Calculated properties

bare Ru(0001), surface Ru atom (bonded to 9 Ru, and to Br of the adsorbate; level with the adsorbate-free surface's top heavy atom; one of 9 alike) beside reacted SiBr4 (split into BrSi (on Ru) and 3 × Br (on Ru)), coverage 0.99 per nm²; r²SCAN ΔSCF on r²SCAN+rVV10 geometries (remark: its lab check passed, but had no case like this; other products may be lower); core-level Ru 3d5/2 binding energy (from the Fermi level, calibrated to one measured line): 279.74 eV; core-level Ru 3d5/2 binding-energy shift (relative to the substrate's own line): -0.26 eV; initial-state part of the Ru 3d5/2 shift (relative to the substrate's own line): -0.21 eV; final-state (screening) part of the Ru 3d5/2 shift (relative to the substrate's own line): -0.05 eV
amorphous indium gallium zinc oxide with an atomic ratio of In:Ga:Zn = 1:1:4, hydroxyl's H at an O vacancy holding two H (charge +2); HSE06 on r²SCAN geometries (remark: such values missed their lab check, which had only other elements; a learned potential made the glass); size of the quadrupole coupling C_Q of ²H (mean over 4 sites): 0.263 MHz; size of the quadrupole coupling C_Q of ²H (lowest of 4 sites): 0.246 MHz; size of the quadrupole coupling C_Q of ²H (highest of 4 sites): 0.275 MHz; scatter (1σ) of the size of the quadrupole coupling C_Q of ²H (over 4 sites): 0.012 MHz
reaction of the HF₂⁻ anion with Si(NH₂)₃–N(CH₃)SiH₃ (model compound for SiCN) that cleaves the Si–N linkage in water, 3 additional explicit water molecules, 1 M etchant, associative mechanism; ωB97M-V/C-PCM//B3LYP-D4 (remark: this method missed its lab check); Gibbs energy of the product complex relative to the separated reactants (25 °C): -5.6 kJ/mol
Ir(111)-(2×2) with 0.25 ML of O in fcc sites, C atom (bonded to 2 H and 2 C; 2.5 Å above the adsorbate-free surface's top heavy atom) of intact adsorbed Ru(EtCp)2, coverage = 0.98/nm2; r²SCAN on r²SCAN+rVV10 geometries (remark: partly dissociated, with a bond stretched by over 18%); Bader charge of C (ground state): 0.11 e
zinc-blende SiGe, vacancy–F complex (v_Ge–Fᵢ), ordered alloy, lowest-energy configuration for each charge state; r2SCAN (remark: the spin is unsure; one charge would lose its carrier to a band; not checked against measurements); transition level above valence band (-1/-2): 0.83 eV; pressure coefficient of the transition level's height above the valence band (-1/-2): -4 meV/GPa; pressure coefficient of the transition level's depth below the conduction band (-1/-2): -14 meV/GPa
amorphous Al2O3 with 7.2 OH per nm², reaction [C4H4N]* + MoCl5 → Cl* + [C4H4N]MoCl4 at a full inhibitor layer of pyrrole (bound by pyrrole + OH* → C4H4N* + H2O; 2.7 per nm²), less one molecule per cell,, 1.11 nm² cell; rev-vdW-DF2//r²SCAN+rVV10 (remark: not checked against measurements; in the adsorbed product the ligand only bridges to the surface; one patch of a glass that a learned potential made; the slab has a lower form); reaction energy (from the separated reactants to the adsorbed products): -1.02 eV
GaN(101̄0) passivated with a single OH on every outermost Ga and a single H on every outermost N, etch step *Ga + *OH + HCl(g) → *Ga-Cl + H2O(g) (HCl turning OH into H2O), 0.99 nm² slab model; transition-state theory on rev-vdW-DF2//r²SCAN+rVV10 (remark: not checked against measurements; a higher saddle may lie on the way; the products lie above the transition state; the saddle covers only a later part of the step); log10 of the rate of crossing the barrier in s⁻¹ (from the gas at 1 Torr, per free site, 600 °C): 4.5; log10 of the rate constant of crossing the barrier in s⁻¹ (from the start of the path, 25 °C): 8.1; log10 of the rate constant of crossing the barrier in s⁻¹ (from the start of the path, 250 °C): 10.1; log10 of the rate constant of crossing the barrier in s⁻¹ (from the start of the path, 600 °C): 11.2
wurtzite BeO doped with 8.33% Mg on the cation sites, zero pressure, one Be₄₄Mg₄O₄₈ SQS, single-domain state; LDA (remark: not checked against measurements); elastic constant C11: 412 GPa; elastic constant C12: 138 GPa; elastic constant C13: 112 GPa; elastic constant C33: 420 GPa; elastic constant C44: 129 GPa
gas-phase dissociation InCl(NEtMe) → In(NEtMe) + Cl; CCSD(T)//ωB97X-D3(BJ) (remark: not checked against measurements); bond dissociation energy at 0 K: 2.31 eV
InGaZnO4 (space group P2/m), N on O's site, with its cations ordered, on the O site with 2 Ga + 2 Zn neighbours at a mean 2.03 Å, net spin 1 μB at charge 0 and 0 μB at charge -1; r2SCAN; mass-weighted displacement ΔQ between the charge states (0/-1): 3.06 amu^½ Å; largest displacement of an atom between the charge states (0/-1): 0.18 Å
sulfur–manganese neutral-atom pair in isolation, lowest-energy electronic solution found, head-on encounter, energy as ECM; scalar-relativistic PBE0 (remark: not checked against measurements); distance of closest approach (at 1 eV): 1.588 Å; distance of closest approach (at 3 eV): 1.520 Å; distance of closest approach (at 10 eV): 1.368 Å; distance of closest approach (at 30 eV): 1.155 Å; distance of closest approach (at 100 eV): 0.898 Å; distance of closest approach (at 300 eV): 0.690 Å
amorphous indium gallium zinc oxide with an atomic ratio of In:Ga:Zn = 3:1:2, O atom (bonded to 1 In, 1 Ga and 2 Zn; to 1 In, 1 Ga and 1 Zn without the defect; 2.76 Å from the defect) at interstitial H (charge +1; as a hydroxyl; nearest metals Zn at 2.3 Å, Zn at 2.4 Å, In at 2.6 Å, In at 2.6 Å and In at 2.8 Å); LAK on r²SCAN geometries (remark: such values missed their lab check; a learned potential made the glass); quadrupole coupling C_Q of ¹⁷O: -2.35 MHz
an isolated pair of neutral Rb and Sb atoms, lowest electronic state found, spin-unrestricted; scalar-relativistic r²SCAN; expectation value of S² (2.2 Å apart): 0.00; expectation value of S² (2.4 Å apart): 2.01; expectation value of S² (2.6 Å apart): 2.01; expectation value of S² (2.8 Å apart): 2.01; expectation value of S² (3 Å apart): 2.01
gas-phase dissociation MoCp(CO)3 → MoCp(CO)2 + CO; ωB97M-V//ωB97X-D3(BJ) (remark: not checked against measurements); bond dissociation energy at 0 K: 1.93 eV
initially bare NiSi(010), in the setting Pnma, whose b is the shortest axis, after adsorbing 3.5 I per nm², reaction 1/2 I2(g) → I(surface), 1.13 nm² cell; r²SCAN+rVV10 (remark: not checked against measurements; a rebuilt layer, which a real surface needn't reach; the starting surface has a lower form); mean reaction energy (from zero up to this coverage): -1.73 eV; mean reaction energy (from 0.9 per nm² up to this coverage): -1.70 eV
amorphous-phase Ga₂O₃, Ga atom (bonded to 5 O; 3.81 Å from the defect) at interstitial H (charge -1; as H on metal; nearest metals Ga at 1.6 Å, Ga at 2.3 Å, Ga at 2.6 Å, Ga at 2.7 Å and Ga at 3.1 Å); r2SCAN (remark: such values missed their lab check; a learned potential made the glass; usually not the lowest form at this charge; includes a lasting rearrangement of the glass); quadrupole coupling C_Q of ⁷¹Ga: -18.4 MHz; field-gradient asymmetry η: 0.41
gas-phase reaction SiCl3(NEt2) → SiCl3(NHEt) + C2H4; transition-state theory on PBE0-D3(BJ) (remark: not checked against measurements); log10 of the high-pressure rate constant in s⁻¹ (200 °C): -19.7; log10 of the high-pressure rate constant in s⁻¹ (300 °C): -13.8; log10 of the high-pressure rate constant in s⁻¹ (400 °C): -9.7
amorphous Si3N4 with 4.3 NH2 and 4.3 NH per nm², reaction RuO4 → RuO4* (in which the surface's Si-N bond parts) at a full inhibitor layer of HCOOH (bound by HCOOH + NH2* → CHO2* + NH3; 4.3 per nm²), less one molecule per cell,, 1.16 nm² cell; rev-vdW-DF2//r²SCAN+rVV10 (remark: not checked against measurements; a higher saddle may lie on the way; from a constrained structure, not a true saddle; its edge-sharing tetrahedra may be unusually reactive; one patch of a glass that a learned potential made; the slab has a lower form); transition-state energy (relative to the separated reactants): 2.05 eV; activation barrier (from the adsorbed state): 2.57 eV; shift of the transition-state energy by the inhibitor (inhibited less uninhibited surface, each at its best site): 1.73 eV
MoO₂Br₂ + AlCl₃ → MoO₂BrCl + AlBrCl₂ (gas-phase ligand exchange); r²SCAN-D4//ωB97X-D3(BJ) (remark: not checked against measurements); reaction enthalpy at 298 K: 6.0 kJ/mol
gas-phase fragmentation pathway [FeO]⁻ → [O]⁻ + Fe; ωB97M-V//ωB97X-D3(BJ) (remark: not checked against measurements; spin-contaminated); dissociation energy at 0 K: 3.93 eV
gaseous GaH3(SMe2), name: (dimethyl sulfide)trihydridogallium; B2GP-PLYP-D3(BJ)//ωB97X-D3(BJ) (remark: not checked against measurements; the ion is at best metastable; a dipole-bound anion wouldn't show in this basis); adiabatic electron affinity (the anion is in loosely held pieces): -0.29 eV
gas-phase ion-pair formation e⁻ + NMe3 → NMe2⁺ + CH3⁻ + e⁻, parent molecule: trimethylamine; r²SCAN-D4//ωB97X-D3(BJ) (remark: not checked against measurements; a ground state's spin is unsure; the ion is taken intact, though it has a lower isomer); thermochemical threshold energy at 0 K: 11.63 eV
gas-phase dissociative electron attachment e⁻ + GaMe2(SMe) → GaMe(SMe) + CH3⁻; PBE0-D3(BJ)//ωB97X-D3(BJ) (remark: not checked against measurements); thermochemical threshold energy at 0 K: 3.15 eV
clean (110) facet of W, reaction MoCl5 → MoCl4* + Cl* at a full inhibitor layer of benzaldehyde (bound by benzaldehyde → C7H5O* + ½ H2; 2.0 per nm²), less one molecule per cell,, slab cell with a surface area of 1.48 nm²; r²SCAN+rVV10; reacting Mo-Cl distance at the transition state: 3.01 Å; reacting Mo-W distance at the transition state: 3.05 Å; reacting Cl-W distance at the transition state: 2.43 Å
hydroxylated (111) surface of MgO bearing 13.1 bridging OH groups per nm², following uptake of 4.4 HF molecules per nm², A = 0.92 nm² per surface cell; r²SCAN+rVV10 (remark: a rebuilt layer, which a real surface needn't reach); shift of the vacuum level from the unmodified surface (against the potential deep in the slab): 2.48 eV
uncovered (111) face of copper, surface Cu atom (bonded to 2 H and 9 Cu; 0.1 Å above the adsorbate-free surface's top heavy atom) beside reacted GeH2 (split into Ge (on Cu) and 2 × H (on Cu)), coverage = 1.14/nm2; r²SCAN+rVV10 (remark: other products may be lower); shortest bond length Cu-H: 1.72 Å; longest bond length Cu-H: 1.73 Å; shortest bond length Cu-Cu: 2.51 Å; longest bond length Cu-Cu: 2.58 Å
aqueous cleavage of the B-O bond of B(OH)2-OSi(OH)3 (a cluster model of borosilicate glass) by two HF, associative reaction path, 1 M etchant as a preformed complex, 3 added explicit waters; B3LYP-D4/C-PCM (remark: this method missed its lab check); Gibbs energy rise at 25 °C (between the two points that set ωB97M-V's barrier): 40.1 kJ/mol
bcc Mo asymmetric Σ75 (3 4̄ 0)/(2 1̄1 10) GB, 52.2° misorientation, with interstitial S, rank 2 among 93 sites, lowest MLIP energy first, solute density 0.67 nm⁻²; PBEsol (remark: not checked against measurements); segregation energy from its most stable site in bulk Mo (negative if bound): -2.71 eV
Hf₂Au (space group I4/mmm, #139); r2SCAN; lattice constant a: 3.229 Å; lattice constant c: 11.678 Å; vs observed: a = 3.231, c = 11.606 Å (X-ray powder diffraction)
H-loss channel forming AsH₂⁻ in DEA to gaseous AsH₃; PBE0-D3(BJ)//ωB97X-D3(BJ) (remark: not checked against measurements); thermochemical threshold energy at 0 K: 1.87 eV
zinc-blende GaP, W interstitial defect, optimal growth conditions for doping, W at 0 eV on a chemical-potential scale where the pure element is 0; r²SCAN with HSE06 band edges (remark: a lower state may be missing; the defect may not keep this charge in a larger cell; not checked against measurements); formation energy with Fermi level at valence band top (charge -1): 7.60 eV
second intermediate in the aqueous cleavage of the Si-Si bond of Si(OSiH3)(SiH3)(OH)-SiH3 (a cluster model of silicon with oxygen) by water, 3 further explicit waters, in pure water, associative path; at this point: with the bond broken and a new group on the center; B3LYP-D4/C-PCM; Si-Si distance (bond to the leaving group): 4.142 Å